DFT results

At the HSE06@PBE level, Ga3P2Sb in I-4m2, #119 ((110) plane strained biaxially by -1.5%) shows a calculated minimum direct band gap of 1.165 eV. Experimentally, Ga3P2Sb (alloy, F-43m) has a band gap of 1.7 eV (film, spectroscopic ellipsometry).

At the PBE+D3(BJ) level, Mo2S2SeTe in P3m1, #156 (under uniaxial strain of -1% in the [11-20] direction) shows a cell parameter a of 3.255 angstrom, a lattice parameter c of 12.63 angstrom, a ρ_calc of 6.668 g/cm^3, a mean nearest-neighbour distance of 2.494 angstrom, a shortest center-to-vertex distance in the S coordination polyhedron of 2.419 angstrom and a distance from S to its farthest first-shell neighbor of 2.429 angstrom.

At the PET-MAD-S 1.6 (machine-learned potential) level, TaNbO5 in Pmn21 (+3% uniaxial strain along [001]) shows an atomic volume of 14.0 Å³ per atom.

According to WC, ZrP (zirconium monophosphide) in Fm-3m, #225 (under 5 GPa pressure) has a mean density of states in a window of roughly ±0.2 eV centred on E_F of 0.450 states/eV per atom and an avg. Fermi velocity v_F of 7.988 10⁵ m/s.

At the HSEsol level, a sheet of Ge shows a calculated energy band gap of 0.00 eV.

According to PBE+U, rutile cobaltous fluoride has a highest spin moment of any atom of 2.799 μ_B. Experimentally, it has an ordered moment of 2.57 μB (for Co, at a low temperature).

At the DFT-PBE level, ReO3-type molybdic anhydride in Pm-3m, #221 shows a heat of formation of -1.83 eV/atom. Experiment gives MoO3 (orthorhombic MoO3 type, Pnma) a formation enthalpy of -180.3 kcal/mol (298 K).

At the DFT-PBE level, Hg2O in Pn-3m (remark: doubtful) shows a mean density of states in a window of roughly ±0.2 eV centred on E_F of 0.337 states/eV per atom.

At the r2SCAN+rVV10 level, HfZr2GeO8 in Amm2, #38 shows a calculated energy band gap of 3.17 eV.

At the PBE+U level, Ca2Mn2SiO7 in P2_1, #4 shows a cell parameter a of 5.258 angstrom, a cell parameter along the b axis of 7.225 angstrom, a lattice parameter c of 8.230 angstrom and a ∠(a, c) of the conventional cell of 93.90 deg.

According to DFT-PBEsol, TaNbN in Cm (+1.6% biaxial strain in the (001) plane, other dimensions held) has a mean density of states in a window of roughly ±0.2 eV centred on E_F of 0.390 states/eV per atom, an energy difference ΔE with respect to the unstrained lattice of 12.47 meV/atom and an average in-plane stress (tensile positive) of 9.498 GPa.

At the PET-OMAD-S (machine-learned potential) level, Co3NiSi8 in Cmmm, #65 ((010) plane strained biaxially by +2%) shows an atomic volume of 12.8 Å³ per atom.